Crystal, Symmetry, System, Method, Remark, Result, measured
sederholmite (nickel(II) selenide), -, under 2.5 GPa pressure, PBEsol, -, lowest optical-branch frequency at the BZ center (negative for an imaginary mode) 106.2 cm-1, -
palladium(II) selenide (PdSe), P42/m, "biaxial ε_∥ = +3%, (001) plane", RPBE, doubtful, density of electronic states g(E) within roughly 0.4 eV on either side of the Fermi level 0.270 states/eV per atom, -
In4GeO8, C2/m, -, LDA, doubtful, harmonic average of the effective mass of holes over crystal directions 4.594 mₑ, -
fluorite-type nickel disilicide, -, -, PBEsol, -, V/N 13.0 Å³ per atom, volume 13.17 Å³/atom (diffraction)